Simulation summary

Rb4B4Se5S7 (space group #1) | MS2 (remark: doubtful: it includes the strain energy of another functional's geometry) | E_mix (ref. RbBSe3 and RbBS3, both P21/c) -8.895 meV per atom
InGaSe2 (space group #8), ultrathin sheet, 1 layer thick | HSE06@PBE | calculated energy band gap 2.56 eV
Al3BN4 (space group #187) | LDA (remark: doubtful: it relaxed to a cell whose proportions differ from the given one's by over 8%) | average volume per atom 11.0 Å3/atom
NaBi3(0001) slab (space group #194), 11.2-Å-thick slab | PBE+D3(BJ) | electronic density of states near the Fermi level (within about 0.2 eV) 0.653 states/eV per atom
CoAl, thin film exposing the (110) face, ~8 Å thick, outermost Al replaced by Ga | PBEsol | calculated energy band gap 0.00 eV
C15 NbCo2 (space group Fd-3m), neutral Nb vacancy, 24-atom cell | PBE | mean radial displacement of the defect's first coordination shell (positive outward) -0.050 Å | largest displacement of a host atom 0.309 Å
B4P3N (space group P-43m) | PBE0 | calculated energy band gap 2.09 eV
D03 Fe3Ni | LDA | electronic density of states near the Fermi level (within about 0.2 eV) 1.271 states/eV per atom | average electron speed at the Fermi level 1.939 10⁵ m/s | spin polarisation in the vicinity of the Fermi level -59.14 % | maximum local spin moment 2.597 μ_B
TaNbW2Si8 (space group #35) | PBEsol | formation energy -0.50 eV per atom
r-BN (space group #160), ultrathin sheet, 1 layer thick | rVV10 | calculated Eg^dir 4.682 eV; vs observed: BN (hexagonal layered, P63/mmc): smallest direct gap = 6.36 eV (film, 300 K, photocurrent excitation spectroscopy)
W3Al2MoN6 (space group #8) | PBE (remark: doubtful: the cell and its end members may not have kept one structure) | E_mix (ref. WMoN2 and WAlN2, both Cm) -32.42 meV per atom
Na4Br3Cl (space group #221) | HSE06@PBE | calculated energy band gap 5.40 eV
Ca3MgTe8 (space group R-3) | PBEsol | formation energy -0.87 eV per atom
PdSe (space group P63/mmc), (11-20) surface, 5.7 Å film | PBEsol | electronic density of states near the Fermi level (within about 0.2 eV) 0.518 states/eV per atom
ZrTa5C6 (space group #164) | vdW-DF-cx (remark: doubtful: it includes the strain energy of another functional's geometry) | formation energy -0.77 eV per atom
CoSe (space group P63/mmc), (10-10) surface, 12.3 Å film | SevenNet-0 (machine-learned potential) | surface energy 0.30 J m-2